At the r2SCAN level, rhombohedral LiBa2Mg3 (#166) shows a V/N of 34.5 Å3/atom.
According to r2SCAN, CsInP2O7 (P312) has a V/N of 14.9 Å3/atom. As measured, CsInP2O7 (P21/c) has a volume of 15.17 Å³/atom (293 K, diffraction).
At the r2SCAN+U level, orthorhombic Li2FeO4 (#70) shows a V/N of 10.8 Å3/atom.
According to r2SCAN, monoclinic Sn2OF5 (#12) has a V/N of 14.3 Å3/atom. When it is measured, the volume is 14.19 Å³/atom (293 K, diffraction).
According to r2SCAN, tetragonal CaOsSi (#129) has a V/N of 20.2 Å3/atom.
At the r2SCAN level, Zr3Pt3BeSi2 (P-62m) (no spin) shows a V/N of 15.9 Å3/atom.
According to r2SCAN, tetragonal KOs2B2 (#139) has a V/N of 18.5 Å3/atom.
At the r2SCAN level, tetragonal Sr3RuMoO7 (#107) shows a V/N of 13.3 Å3/atom.
At the PBE level, orthorhombic HoPd2Ge (#62) shows a V/N of 18.4 Å3/atom.
At the r2SCAN+rVV10 level, Na2Be2GeSe (Pmm2) shows a V/N of 19.5 Å3/atom.
According to PBE, cubic selenium (#229) has a V/N of 25.0 Å3/atom. In the lab, Se (P21/c) shows a volume of 29.81 Å³/atom (299 K, diffraction).
According to r2SCAN+rVV10, trigonal Mg2ZrBr6 (#156) has a V/N of 25.7 Å3/atom.
According to PBEsol, tetragonal IrOs2O6 (#136) has a V/N of 10.5 Å3/atom.
At the r2SCAN level, monoclinic Ca3EuN2H2 (#6) shows a V/N of 16.3 Å3/atom.
At the r2SCAN+rVV10 level, tetragonal cesium azide shows a V/N of 21.0 Å3/atom.
At the r2SCAN+rVV10 level, RaAl2Te4 (P4/nbm) shows a V/N of 36.5 Å3/atom.